First-principles data

Ga2SeS (P3m1, No. 156), 2D sheet, thickness 1 layer by HSE06@PBE => calculated band gap 3.1 eV
InAlAsSb (Pmm2, No. 25) by GGA-PBEsol => calculated band gap 0.2 eV
InAlP2 (Cm), (010) surface, 8.0 Å film by PBE+D3(BJ) => calculated band gap 1.9 eV; vs observed: Al0.5In0.5P (alloy, F-43m): smallest direct gap 2.61 eV (film, 6e+17 carriers per cm³, p-type cladding layer in laser structure, photoreflectance)
VTiGeSi3 (100) (C2, No. 5), film 8.2 angstroms in thickness by GGA-PBE => calculated band gap 0.0 eV
BiSbSeTe2 (R3m, No. 160) by r2SCAN+rVV10 => calculated band gap 0.3 eV
monoclinic copper germanium sulphide (010) (Cc, No. 9), film 5.7 angstroms in thickness by B3LYP => calculated band gap 1.2 eV; vs observed: bulk Cu2GeS3 (Cc): band gap 1.59 eV (exciton photoluminescence)
BO2N (Pmm2, No. 25), 2D sheet, thickness 1 layer by HSE06@PBE => calculated band gap 2.4 eV
alpha-gallia (0001), film 6.8 angstroms in thickness by PBE0@PBE => calculated band gap 5.3 eV; vs observed: bulk Ga2O3 (α, corundum, R-3c): band gap 5.1 eV
AlAu4 (10-11) (R-3m, No. 166), film 10.3 angstroms in thickness by GGA-PBEsol => calculated band gap 0.0 eV; vs observed: bulk AlAu4 (cubic): band gap 0 eV (metallic, no gap)
Sn2HfGeN4 (Cm) by HSE06@PBE => calculated band gap 1.7 eV
Ga5P2As3 (Imm2, No. 44) by HSE06@PBE => calculated band gap 1.8 eV; vs observed: GaAs0.6P0.4 (alloy, F-43m): band gap 1.91 eV (300 K)
WSSe (P-3m1, No. 164) by HSE06@PBE => calculated band gap 1.2 eV; vs observed: WSSe (P3m1): optical gap 1.9 eV (film, 1 layer, 0 K, photoluminescence)
Al2SbAs (Pmc2_1, No. 26) by HSE06@PBE => calculated band gap 1.5 eV
MoSSe (P-3m1, No. 164), 2D sheet, 3-layer stack by PBE0@PBE => calculated band gap 1.6 eV; vs observed: MoSSe (Janus 1H monolayer, P3m1): optical gap 1.75 eV (monolayer, 77 K, photoluminescence)
wurtzite gallium(III) nitride (10-10) (P6_3mc, No. 186), film 11.2 angstroms in thickness by HSE06@PBE => calculated band gap 2.6 eV; vs observed: bulk GaN (wurtzite, P63mc): band gap 3.5 eV (300 K)
vacancy-ordered double perovskite cesium hexachlorostannate(IV) (Fm-3m, No. 225) by HSE06@PBE => calculated band gap 4.0 eV; vs observed: optical gap 4.89 eV (powder, diffuse reflectance)